1. HfPtGe [#216], keeping the TiPtGe lattice: PET-OMat-S+D3(BJ) (machine-learned potential) K0 237 GPa
2. Ga3AlAs3Sb [P3m1]: PBEsol K0 62 GPa
3. CsCl-type CsI: PBEsol K0 13 GPa [measured: bulk modulus 12.2 GPa]
4. TiWCP [#187]: PET-MAD-S 1.6 (machine-learned potential) K0 226 GPa
5. Fe2CoNi2 [#107]: EAM (force field) K0 148 GPa
6. ScSi2TaO8 [#119]: PBEsol K0 232 GPa
7. SnGe2Si3N8 [#6]: PBEsol K0 157 GPa
8. PtNiCu2 [#12]: EAM (force field) K0 179 GPa
9. RuPdNi2Ge4 [Pm]: MACE-MPA-0 (machine-learned potential) K0 127 GPa
10. Pd2AuAg [#25]: SevenNet-0 (machine-learned potential) K0 126 GPa
11. ReMn2Sn [Fm-3m]: PET-OMat-S (machine-learned potential) K0 226 GPa
12. ZrSi3O8 [P2/m]: r²SCAN K0 280 GPa
13. YSc3InN5 [#160]: PET-OMat-S (machine-learned potential) K0 179 GPa
14. PtCu5Sn6 [C2/m]: MACE-MPA-0 (machine-learned potential) K0 76 GPa
15. In3ScN4 [#6], keeping the In3AlN4 lattice: PBEsol K0 189 GPa
16. CsSn2PCl6 [#123]: PET-OMAD-S (machine-learned potential) K0 27 GPa
17. rocksalt InN [#225], keeping the ScN lattice: PBEsol K0 305 GPa [measured: unstrained InN (rocksalt, Fm-3m): bulk modulus 170 GPa]
18. Ti3CN2 [#164]: PET-OMAD-S (machine-learned potential) K0 264 GPa
19. wurtzite AlP [#186]: PBE K0 82 GPa [measured: AlP (F-43m): bulk modulus 95 GPa]
20. β-NiAl, keeping the IrAl lattice: PBE K0 87 GPa [measured: unstrained NiAl (Pm-3m): bulk modulus 158 GPa]